{"compound": "ordered Cd₀.₂₅Hg₀.₇₅S", "space_group": "#160", "method": "TPSS", "remark": "doubtful: it includes the strain energy of another functional's geometry", "formation energy [eV/atom]": -0.22}
{"compound": "AuAlGeSe₄", "space_group": "#82", "method": "mBEEF", "formation energy [eV/atom]": -0.44}
{"compound": "PbNi₂Cl₆", "space_group": "#162", "method": "MACE-MPA-0 (machine-learned potential)", "volume [Å³/atom]": 24.1}
{"compound": "Cs₅CoSO₂", "space_group": "#123", "method": "PBEsol", "remark": "doubtful", "mean electron effective mass [m_e]": 0.62}
{"compound": "HfZr₂Mg₃", "space_group": "#139", "system": "(110) biaxial strain, ε = -2%", "method": "PBEsol", "density of states within about 0.4 eV of the Fermi level [states/eV per atom]": 0.751, "energy relative to the unstrained cell [meV/atom]": 1.992, "mean in-plane stress, positive in tension [GPa]": -0.748}
{"compound": "TaMo", "space_group": "#12", "method": "EAM (force field)", "volume [Å³/atom]": 16.7}
{"compound": "Si2CO6", "space_group": "C2", "system": "+1.5% biaxial strain in the (001) plane, other dimensions held", "method": "PBEsol", "mean distance to the nearest neighbour [Å]": 1.491, "shortest distance from C to its first shell of neighbours [Å]": 1.391, "longest distance from C to its first shell of neighbours [Å]": 1.391}
{"compound": "Cr₂TiW₂N₅", "space_group": "#187", "system": "10% unlike-species pairs, P6̄m2 ordering", "method": "PET-OMat-S (machine-learned potential)", "volume [Å³/atom]": 9.5}
{"compound": "OsAsSe", "space_group": "#14", "method": "SCAN0", "calculated band gap [eV]": 2.52}
{"compound": "PuIr₂Si₂", "space_group": "#129", "system": "+2.25% [110] uniaxial strain", "method": "PBEsol+SOC", "remark": "not the ground state", "calculated band gap [eV]": 0.00}
{"compound": "Sb₇O₅F₁₁", "space_group": "#5", "method": "r2SCAN", "mean electron effective mass [m_e]": 1.26}
{"compound": "C8H10N2O6", "space_group": "P1", "measured": "volume = 9.63 Å³/atom (293 K, diffraction)", "method": "PET-MAD-S 1.6+D3(BJ) (machine-learned potential)", "volume [Å³/atom]": 9.0}
{"compound": "Sr₃PbTi₂O₉", "space_group": "#164", "method": "MACE-MPA-0 (machine-learned potential)", "volume [Å³/atom]": 13.3}
{"compound": "Sr₆ZnAl", "space_group": "#65", "method": "r2SCAN", "volume [Å³/atom]": 42.6}
{"compound": "In3Al2As2Sb3", "space_group": "Cm", "system": "+2% biaxial strain in the (001) plane", "method": "PBEsol", "energy relative to the unstrained cell [meV/atom]": 6.103, "mean in-plane stress, positive in tension [GPa]": 1.618}
{"compound": "AgYF₄", "space_group": "#123", "method": "LAK", "median energy of the optical transitions [eV]": 12.06}